Formula; Space group; System; Theory; Remark; Result; measured
Ca4MgTe5; Immm; -1% biaxial strain in the (001) plane; DFT (PBEsol); -; calculated VBM–CBM gap 1.4 eV; -
Zr2HfN3; Immm; -; DFT (PBEsol); -; ΔE_f -1.9 eV per atom; -
rubidium sodium magnesium oxide (RbNaMgO2); C2/c; (001) plane strained biaxially by +3%, remaining dimensions unchanged; GW (G0W0@HSE06); -; calculated minimum direct energy gap 5.103 eV; -
Cs2HgTe2; I4/mmm; -; PBEsol+D3(BJ); -; calculated minimum direct energy gap 1.629 eV; -
Pt4S2Se5Te; P3m1; -; sX-LDA; -; calculated VBM–CBM gap 0.0 eV; -
monoclinic AlNbO4; -; +3% strain along [010], no Poisson relaxation; PBE0+SOC; -; calculated minimum direct energy gap 6.007 eV; -
BSi2As; I-42d; ε_biax = -0.75% in the (001) plane; GW (G0W0@HSE06); doubtful; calculated minimum direct energy gap 0.765 eV; -
titanium molybdenum nitride (TiMoN2); P312; -; TPSS; -; mean atomic volume 10 Å³/atom; -
potassium indium chloride (KInCl4); I-4; -; DFT-LDA; -; mean atomic volume 27 Å³/atom; -
InGa4NAs4; R3m; -; LAK; -; calculated VBM–CBM gap 0.0 eV; -
hafnium zirconium boride (HfZrB4); P6/mmm; -; AM05; doubtful: it includes the strain energy of another functional's geometry; ΔE_f -1.1 eV per atom; -
BC8 Si; -; P = 2 GPa; SG4; -; lowest zone-centre optic mode frequency (negative when imaginary) 125.4 cm^-1; -
tetragonal SiS2; I-42d; applied [110]–[001] shear of +1.12%; DFT-LDA; -; "energy difference ΔE with respect to the unstrained lattice 0.340 meV atom⁻¹; shear stress σ_s 0.477 GPa"; -
InSc2Hf; P4/mmm; -; DFT (r2SCAN); -; mean atomic volume 23 Å³/atom; -
AgAl3P2Te2; P-4m2; -; hybrid DFT (HSE06); -; calculated minimum direct energy gap 1.529 eV; -
cubic SrCl2; -; ε_biax = -1.2% in the (111) plane; LDA+SOC; -; calculated VBM–CBM gap 4.9 eV; unstrained SrCl2 (Fm-3m): band gap 7.5 eV (Cl K and L2)